Simulation summary

Q: What does HISS give for intermetallic Fe$_5$Al$_3$ (Cmmm, No. 65)?
A: The calculated band gap is 0.00 eV.

Task: estimate the GGA-PBEsol result for the yttrium indium selenide Y$_7$In$_2$Se$_3$ (C2/m, No. 12) (biaxial ε$_∥$ = -1.5%, (001) plane).
Answer: calculated band gap 0.00 eV

Task: estimate the HSEsol result for ordered HgTe$_{0.5}$S$_{0.5}$ (P4/mmm, No. 123).
Answer: calculated band gap 0.00 eV

Q: What does optB88-vdW give for intermetallic CuCo$_5$ (Cmmm, No. 65)?
A: The calculated band gap is 0.00 eV.

Task: estimate the r²SCAN+D3(BJ) result for C$_8$H$_6$N$_2$O$_2$Se$_4$ (P$\bar{1}$, No. 2) (using the C$_8$H$_6$N$_2$O$_2$S$_4$ cell parameters).
Answer: calculated band gap 0.68 eV

Q: What does HSE give for the zinc lutetium aluminum selenide ZnLuAlSe$_4$ (I$\bar{4}$, No. 82) (at a pressure of 1 GPa)?
A: The calculated band gap is 2.85 eV.

Task: estimate the HSE result for intermetallic MnFeHfGa$_2$ (I$\bar{4}$m2, No. 119) (using the MnFeHfSi$_2$ cell parameters) (remark: doubtful: it relaxed to a cell whose proportions differ from the given one's by over 8%).
Answer: calculated band gap 0.00 eV

Task: estimate the GW (G0W0 from HSE06) result for Mg$_2$Be$_4$Se$_3$Te$_3$ (P3m1, No. 156).
Answer: calculated band gap 2.50 eV

Task: estimate the PBEsol+SOC result for the lanthanum zinc germanide LaZnGe (P6$_3$/mmc, No. 194).
Answer: calculated band gap 0.00 eV

Q: What does HSE12s give for the barium copper nitride BaCuN (C2/c, No. 15)?
A: The calculated band gap is 0.68 eV.

Task: estimate the PBEsol+D3(BJ) result for CdZn$_4$S$_2$Se$_3$ (Imm2, No. 44).
Answer: calculated band gap 1.44 eV

Task: estimate the vdW-DF2 result for CH5NO2 (Pc) (at 2 GPa).
Answer: calculated band gap 4.21 eV

Task: estimate the DD-r²SCANH result for changchengite (IrBiS) (-1.2% strain applied along the [001] axis).
Answer: calculated band gap 1.25 eV

Q: What does GGA-PBEsol give for the barium lead ruthenium oxide Ba$_2$PbRu$_3$O$_9$ (R$\bar{3}$m, No. 166)?
A: The calculated band gap is 0.00 eV.

Q: What does GGA-PBEsol give for the copper gold aluminum telluride CuAuAl$_2$Te$_4$ (I$\bar{4}$, No. 82) (at a pressure of 2 GPa)?
A: The calculated band gap is 0.95 eV.

Q: What does BEEF-vdW give for the barium rhodium bismuth oxide BaRhBiO$_6$ (P$\bar{3}$1c, No. 163)?
A: The calculated band gap is 0.00 eV.

Q: What does r²SCAN+rVV10 give for GeAs$_2$Te$_4$ (R$\bar{3}$m, No. 166)?
A: The calculated band gap is 0.25 eV.

Task: estimate the HSE result for Pt$_2$SnGeSe$_2$ (P2$_1$, No. 4).
Answer: calculated band gap 0.64 eV

Task: estimate the GGA-PBEsol result for W$_6$Si$_3$C$_2$N (P2, No. 3) (+1% (001) biaxial strain, out-of-plane dimension fixed).
Answer: calculated band gap 0.00 eV

Task: estimate the r²SCAN result for RbSmO2 (R-3m) (+0.75% uniaxial strain along [0001]).
Answer: calculated band gap 0.00 eV

Task: estimate the MS1 result for CaCuAsF (P4/nmm, No. 129).
Answer: calculated band gap 0.00 eV

In the lab, InGaZnO4 (R-3m) shows a band gap of 3.27 eV (powder, optical gap).
Q: What does HSE give for the indium gallium zinc oxide InGaZnO$_4$ (R3m, No. 160)?
A: The calculated band gap is 2.96 eV.

Task: estimate the r²SCAN0 result for AgS$_2$TaO$_7$ (Cmcm, No. 63) (biaxial ε$_∥$ = +1.6%, (100) plane).
Answer: calculated band gap 4.61 eV

Q: What does HSE06+D3 give for AlGaS$_2$Se (Cmc2$_1$, No. 36) (biaxial ε$_∥$ = +0.8%, (010) plane)?
A: The calculated band gap is 3.22 eV.

Q: What does GGA-PBEsol give for Nb5Ni3 (P4/mmm)?
A: The calculated band gap is 0.00 eV.

Q: What does GW (G0W0 from HSE06) give for intermetallic Hf$_2$Ni$_2$GaBi (P$\bar{4}$m2, No. 115) (using the Hf$_2$Pt$_2$GaBi cell parameters)?
A: The calculated band gap is 0.54 eV.

Q: What does BEEF-vdW give for the tantalum iron boride TaFe$_2$B$_4$ (Immm, No. 71)?
A: The calculated band gap is 0.00 eV.

Q: What does HSE give for intermetallic CaPt$_2$Au$_4$ (I4/mmm, No. 139) (-1.2% strain applied along the [110] axis)?
A: The calculated band gap is 0.00 eV.

Task: estimate the GGA-PBEsol result for the calcium mercury oxide Ca$_3$HgO (Pm$\bar{3}$m, No. 221).
Answer: calculated band gap 0.00 eV

Task: estimate the HSEsol result for MgCd$_3$S$_2$TeSe (Pm, No. 6) (using the MgZn$_3$S$_2$TeSe cell parameters).
Answer: calculated band gap 1.76 eV

Task: estimate the r²SCAN result for ordered In$_{0.75}$Ga$_{0.25}$N (R$\bar{3}$m, No. 166) (at a pressure of 2.5 GPa).
Answer: calculated band gap 0.85 eV

Task: estimate the HSEsol result for HfWO5 (Cm).
Answer: calculated band gap 2.11 eV